ordered Hf0.5Zr0.5GeO4 [I-4]; DFT (PBE); formation energy per atom -2.58 eV atom⁻¹
NiPtSi2 [Pmc21], biaxially strained by -2.25% in the (001) plane; DFT (PBE); total density of states (TDOS) at E_F 0.243 states/eV per atom; strain energy 12.94 meV/atom; mean in-plane stress (negative in compression) -6.528 GPa
B2 RuSi, under uniaxial strain of -4.5% in the [001] direction, other dimensions fixed; RPBE (remark: doubtful); electronic DOS in a window of about ±0.2 eV centered on the Fermi energy 0.122 states/eV per atom
ordered Sn0.3Si0.7 [R3m], +3% strain applied along the [11-20] axis; DFT (PBEsol); electronic DOS in a window of about ±0.2 eV centered on the Fermi energy 0.063 states/eV per atom; strain energy 6.302 meV/atom; σ (uniaxial, tension positive) 2.865 GPa
BiTaK2O6 [P4/mmm]; DFT (PBE); atomic volume 14.2 Å3/atom
ZrO2 [P42/nmc]; DFT (PBEsol); B_0 191 GPa; vs experimental value: ZrO2 (P21/c): bulk modulus = 187 GPa (single crystal, average of single-crystal elastic constants from Brillouin scattering)
AlBNAs [R3m], 1 GPa; r2SCAN+rVV10; computed band-gap energy 0.00 eV
ordered Mg0.5Zn0.5O [P-4m2], biaxially strained by +0.5% in the (001) plane; DFT-LDA; lowest Γ-point phonon frequency excluding acoustic modes (imaginary reported as negative) 186.0 cm⁻¹
monoclinic BiBa2SbO6; r2SCAN meta-GGA; computed band-gap energy 2.24 eV
WNbTa4CN5 [Pm], +0.75% strain applied along the [010] axis; SevenNet-0 (machine-learned potential); strain energy 0.670 meV/atom; σ (uniaxial, tension positive) 2.504 GPa
TiMg2SiO6 [Cm], constrained to the Mg2SiGeO6 lattice; r2SCAN meta-GGA; computed smallest direct gap 4.228 eV
NbRb3O8 [I-42m]; DFT (PBE); formation energy per atom -1.43 eV atom⁻¹
cubic Cs3AlF6 [Fm-3m], +1% uniaxial strain along [110], other dimensions held; r2SCAN meta-GGA (remark: doubtful: differences from other cells or methods may come from unequal k-meshes, smearings or other settings); low-frequency dielectric constant 9.9
hcp Zn [P63/mmc]; PBE+D3(BJ); electronic DOS in a window of about ±0.2 eV centered on the Fermi energy 0.218 states/eV per atom; avg. Fermi velocity v_F 13.06 10⁵ m/s
CoFeS2 [Imm2]; DFT (PBEsol); electronic DOS in a window of about ±0.2 eV centered on the Fermi energy 0.759 states/eV per atom
Co3Ti3GeSi2 [P-62m]; SevenNet-l3i5 (machine-learned potential); G_H 67.08 GPa; Hill Young's modulus E_H 176.0 GPa; single-crystal elastic constant C11 226.2 GPa; single-crystal elastic constant C12 107.8 GPa; single-crystal elastic constant C13 122.3 GPa; single-crystal elastic constant C33 247.7 GPa